Computed values

OPSmZn [R-3m] | r2SCAN | volume: 17.2 Å³/atom
AcAlN2 [Cmce] | r2SCAN+rVV10 | volume: 15.1 Å³/atom
F4Pb [I4/mmm] | optB86b-vdW | volume: 15.0 Å³/atom; vs measured: volume = 14.48 Å³/atom (diffraction)
BaF6Sn [R-3m] | r2SCAN | volume: 15.1 Å³/atom
palmierite-type O8P2Sr3 | r2SCAN+rVV10 | volume: 12.6 Å³/atom; vs measured: volume = 12.76 Å³/atom (300 K, diffraction)
O6SrTa2 [P4/mmm] | r2SCAN | volume: 13.7 Å³/atom; vs measured: O6SrTa2 (Pnma): volume = 13.12 Å³/atom (diffraction)
Pd13Zr7 [P4/mmm] | r2SCAN | volume: 17.3 Å³/atom
Al3N5W [P1] | r2SCAN | volume: 12.5 Å³/atom
BiLaO3 [P4/nmm] | r2SCAN+D4 | volume: 17.0 Å³/atom
LiRhO2 [Fd-3m] | r2SCAN | volume: 9.5 Å³/atom
RuSi2Th [Cmcm] | r2SCAN | volume: 18.5 Å³/atom
PtB [P-6m2] | r2SCAN+rVV10 | volume: 11.6 Å³/atom; vs measured: PtB (P63/mmc): volume = 9.91 Å³/atom (diffraction)
Al3BC3 [P63/mmc] | r2SCAN | volume: 11.3 Å³/atom
rhombohedral NaAsF6 [R-3] | r2SCAN | volume: 13.7 Å³/atom
HSY [P213] | r2SCAN+D4 | volume: 17.6 Å³/atom
KYO2 [R-3m] | r2SCAN | volume: 16.0 Å³/atom
BLaRh3 [Pm-3m] | r2SCAN+rVV10 | volume: 15.3 Å³/atom; vs measured: volume = 15.27 Å³/atom (diffraction)
BiHg2Zr4N3 [P-3m1] | r2SCAN | volume: 17.0 Å³/atom
BF6Tl [Pnma] | r2SCAN+rVV10 | volume: 12.6 Å³/atom
InAlSb2O8 [C2/c] | PBE0 | volume: 10.9 Å³/atom
Au2BaTh2 [I4/mmm] | r2SCAN | volume: 29.8 Å³/atom
AlBBaO4 [P63] | r2SCAN | volume: 12.7 Å³/atom
Cd2IKO6 [R3] | r2SCAN | volume: 14.3 Å³/atom
PtSe [R-3m] | r2SCAN+rVV10 | volume: 19.6 Å³/atom